Calculated properties

Hf4AlN3 in P63/mmc, hexagonal by PET-OMat-S (machine-learned potential) -> Hill shear modulus 118.0 GPa, Young's modulus (Voigt–Reuss–Hill average) 293.0 GPa, C11 345.2 GPa, C12 111.2 GPa, C13 119.0 GPa, C33 313.0 GPa
Ca2NH in P-3m1, trigonal, -2% uniaxial strain parallel to [0001] by PBE0 -> calculated minimum vertical band gap 3.431 eV
V2Mn2O5F7 in C2 by PBE+U -> formation enthalpy -2.44 eV per atom
SnOS in P4/nmm, tetragonal by WC -> calculated VBM–CBM gap 0.00 eV
PdCoSi4 in P4/mmm, tetragonal, under biaxial strain of +0.75% in the (001) plane by PET-OMAD-S (machine-learned potential) -> atomic volume 14.0 Å^3/atom
macedonite (PbTiO3), under 10 GPa pressure by PBE -> average ε∞ 7.838, polarization-averaged long-wavelength refractive index 2.800; vs expt.: PbTiO3 (P4mm) at ambient pressure: electronic permittivity = 6.25, refractive index = 2.6977 (at 589 nm)
HfS2, sheet, +1% uniaxial strain along a shortest lattice vector by PBE -> E(ε) − E(0) 0.816 meV per atom, in-plane uniaxial stress (+ tensile, − compressive) 0.756 N/m
SnZrO3 in Pm-3m, cubic, initial space group: Pm-3m by SevenNet-l3i5 (machine-learned potential) -> formation enthalpy -2.26 eV per atom
TiCoNi2Si8 in Cmmm by r2SCAN (remark: doubtful: it includes the strain energy of another functional's geometry) -> formation enthalpy -0.23 eV per atom
L12 Pd3Fe by MACE-MPA-0 (machine-learned potential) (remark: without LO-TO splitting) -> highest phonon wavenumber at q = 0 (without LO–TO splitting) 207 cm⁻¹
CsCoHfF7 in Cmcm by PBE+U -> atomic volume 15.5 Å^3/atom
Bi2InSb3S9, 2D sheet by r2SCAN+rVV10 (remark: doubtful: it includes the strain energy of another functional's geometry) -> formation enthalpy -0.39 eV per atom
ordered In0.5Ga0.5Te in Pmn21, orthorhombic by PET-OMAD-S (machine-learned potential) -> formation enthalpy -0.24 eV per atom
anatase HfO2 by PBE -> Hill shear modulus 50.60 GPa, Young's modulus (Voigt–Reuss–Hill average) 138.8 GPa, C11 347.7 GPa, C12 95.41 GPa, C13 134.5 GPa; vs expt.: HfO2 (P21/c): shear modulus = 109.2 GPa (powder, sonic resonance at room temperature); HfO2 (phase not stated): Young's modulus = 220 GPa
Ag3Sb in P-6m2, hexagonal, under biaxial strain of -2% in the (0001) plane by PBEsol -> lattice constant a 3.005 angstrom, cell length c 9.613 angstrom, calculated density 9.838 g cm⁻³, ⟨dNN⟩ 2.882 angstrom, shortest Ag–neighbor distance in the first coordination shell 2.841 angstrom, distance from Ag to its farthest first-shell neighbor 3.090 angstrom; vs expt.: unstrained Ag3Sb (dyscrasite): density = 9.74 g/cm³
ZrN in P63/mmc, hexagonal by r2SCAN -> C33 547.1 GPa, C44 112.9 GPa, νH 0.253, isotropic aggregate VP 7.991 km s⁻¹, transverse acoustic velocity vT in polycrystalline form 4.593 km s⁻¹, Debye characteristic temperature from elastic data 662.4 K; vs expt.: ZrN (B1, Fm-3m): Debye temperature = 515 K (calorimetric, computed per mole of metal atoms, not per mole of all atoms, low-temperature specific heat); ZrN (Fm-3m): Poisson's ratio = 0.25